[r²SCAN] orthorhombic Zr2Al3 [Fdd2, orthorhombic], (1 2 0) slab: specific surface energy = 1.83 J m-2
[r²SCAN] orthorhombic Lu3SbO7 [Cmcm, orthorhombic]: formation energy from the elements = -3.20 eV/atom
[r²SCAN] monoclinic Hf2NbMn3 [P21/m, monoclinic]: largest atomic magnetic moment = 2.65 μ_B, magnetic polarization J = 0.00 T, spin polarization ratio at the Fermi energy (absolute value) = 0.00 %, FM stabilisation energy against the most favourable competing order = -41 meV per magnetic atom
[r2SCAN+rVV10, from the optical spectrum] Y2Ni12P7 [P-6]: free-carrier plasma energy = 1.94 eV
[r2SCAN+U] Cu3ZnV4O14 [P1]: bulk modulus B = 72 GPa
[r2SCAN+rVV10, from the Fermi surface] orthorhombic TlPb2Se3 [Immm, orthorhombic]: average plasma frequency ωp = 2.99 eV
[r2SCAN+rVV10] ZnTeO4 [P21/c], (010) surface: specific surface energy = 1.29 J m-2
[HSE06] hexagonal perovskite Ba5Ta4O15: calculated band gap = 4.52 eV; vs experimental value: band gap = 3.98 eV (powder, UV-vis diffuse reflectance)
[phonons at Γ and the response to a field (r2SCAN)] orthorhombic Sr3P4 [Fdd2, orthorhombic], temperature: 900, bands: hse06, carriers: holes, doping: 19: static dielectric constant used in AMSET = 14.6, effective PO phonon energy ħω_PO = 26 meV
[r²SCAN] orthorhombic Gd2CoSn6 [Cmmm, orthorhombic]: formation energy from the elements = -0.40 eV/atom
[r²SCAN] tetragonal Zr2Co2Pb [P4/mbm, tetragonal], (1 0 0) slab: specific surface energy = 1.67 J m-2
[r²SCAN] wolframite-type InTaO4: calculated lowest direct bandgap = 4.45 eV